According to LDA (VWN), BiSbSe2Te (space group P21/m) (at 3 GPa) has a theoretical band gap of 0.3 eV. As measured, BiSbSe2Te (phase not stated) at ambient pressure has a band gap of 0.3 eV (single crystal, approximate, bulk gap of topological insulator).
At the r²SCAN level, Ta3Nb5Pt2 (space group Amm2) shows a mean bond length at the Ta site for 14-fold coordination of 3.028 Å.
At the HSE06 level, AlBiInP (space group Pmm2) shows a lowest zone-center optical phonon frequency (negative if imaginary) of 57.28 cm-1.
At the HSE06 level, dicalcium cuprate (space group Immm) (-2% biaxial strain in the (100) plane) (remark: without LO-TO splitting) shows a maximum zone-center phonon frequency (no LO-TO splitting) of 724 cm-1. When unstrained Ca2CuO3 (Immm) is measured, the highest zone-centre phonon is 670 cm⁻¹ (powder, FTIR transmission).
According to HISS, As6C6FeMn2 (space group P-31m) has an average volume per atom of 22 Å^3/atom.
According to r²SCAN, Sr2Ag3In (space group Cm) has an average volume per atom of 27 Å^3/atom.
At the r²SCAN level, AlRuW (space group P3112) (on the lattice of WCuAl) shows a D(E) averaged from about 0.2 eV below to about 0.2 eV above E_F of 0.649 states/eV per atom.
According to optPBE-vdW, InGa5P3Bi3 (space group P3m1) has a D(E) averaged from about 0.4 eV below to about 0.4 eV above E_F of 0.220 states/eV per atom.
At the optB88-vdW level, In2Al5Sb4As3 (space group R3m) shows a theoretical band gap of 0.2 eV.
At the LDA level, Al4As2NSb (space group I-4) shows an average volume per atom of 20 Å^3/atom.
At the PET-MAD-S 1.6 (machine-learned potential) level, HgSiSr (space group P63/mmc) (+0.8% uniaxial strain along [0001]) shows a lowest zone-center optical phonon frequency (negative if imaginary) of 45.16 cm-1.
According to PBEsol, ordered SrZn1.5Hg0.5Al2 (space group Amm2) has a theoretical band gap of 0.0 eV.
According to GAM, NaICl2 (space group P63/mmc) has a hole effective mass m_h* harmonically averaged over directions of 1.361 m_0, a C11 of 17.68 GPa, a C12 of 8.12 GPa, a C13 of 12.98 GPa and a C33 of 53.35 GPa.
At the PBEsol level, VCo2Zn (space group P4/mmm) (+4.5% shear strain between [110] and [001]) shows a D(E) averaged from about 0.2 eV below to about 0.2 eV above E_F of 1.197 states/eV per atom, an average Fermi velocity of 1.642 10⁵ m/s, an E_strained − E_unstrained of 6.328 meV atom⁻¹ and a shearing stress of 4.068 GPa.
According to GAM, Be2CuInTe4 (space group I-42m) has a theoretical min. direct gap of 1.349 eV.
At the LDA level, CaCuGe2Mn (space group I-4m2) shows a net magnetization of 0.5 μB/atom.
At the r²SCAN level, AsGa4N3 (space group P3m1) (-1.5% uniaxial strain along [1-100]) shows a theoretical band gap of 0.0 eV.
According to PBEsol, ordered GaP0.125As0.625Sb0.25 (space group R3m) has a C44 of 34.71 GPa, a ν (Hill average) of 0.254, a H_V (empirical estimate) of 5.707 GPa, an isotropic aggregate V_P of 4.666 km s⁻¹, a polycrystalline transverse sound velocity of 2.678 km s⁻¹ and a Debye temperature Θ_D from the average sound velocity of 308.0 K.
According to r²SCAN+rVV10, AgLi3Ru2Sc6 (space group I4mm) has an average volume per atom of 19 Å^3/atom.
According to CHGNet 0.3.0 (machine-learned potential), As2EuMg2 (space group P-3m1) (-1.5% biaxial strain in the (0001) plane) (remark: without LO-TO splitting) has a maximum zone-center phonon frequency (no LO-TO splitting) of 231 cm-1.
According to r²SCAN+rVV10, carborundum (space group P-6m2) has a unit-cell edge length a of 3.079 Å, a cell parameter along the c axis of 6.828 Å, a mass density of 2.376 g/cm^3, a mean nearest-neighbor separation of 1.778 Å, a shortest Si–neighbor distance in the first coordination shell of 1.778 Å and a longest Si bond length in the first coordination shell of 1.778 Å. Experimentally, SiC (α, P63mc) has a density of 3.15 g/cm³ (single crystal, whisker).
According to PBEsol, Y3PdHg2 (space group P-3m1) has an incompressibility of 82 GPa.
According to MACE-MPA-0 (machine-learned potential), GaSbSn (space group P-3m1) (-3% uniaxial strain along [1-100]) has an average volume per atom of 32 Å^3/atom.
According to HSE06, As3Be3H3MgZn2 (space group R3) has an E_form of 0.0 eV/atom.